Simulation summary

Calculations on Sc4SnB2Se [P-6m2] with GGA-PBEsol yield a lowest optical phonon frequency at Γ (imaginary shown as negative) of 65.09 1/cm, a phonon contribution to the basal-plane electrical resistivity at room temperature of 41.83 micro-ohm cm, a dimensionless electron–phonon coupling λel-ph of 0.863 and a mean free path le of conduction electrons at room temperature of 2.763 nm.
With HSE, we obtain for BaYPd2Al4 [Amm2] a lowest optical phonon frequency at Γ (imaginary shown as negative) of 73.59 1/cm.
With GGA-PBEsol, we obtain for cristobalite-type BPO4 [I-4] (at 12 GPa) a compression modulus of 104 GPa. In experiments on BPO4 (I-4), the bulk modulus is 56 GPa (powder, high-pressure X-ray diffraction).
With r²SCAN, we obtain for Rh2CoAl3 [P-3m1] a mean atomic volume of 12.6 Å³/atom.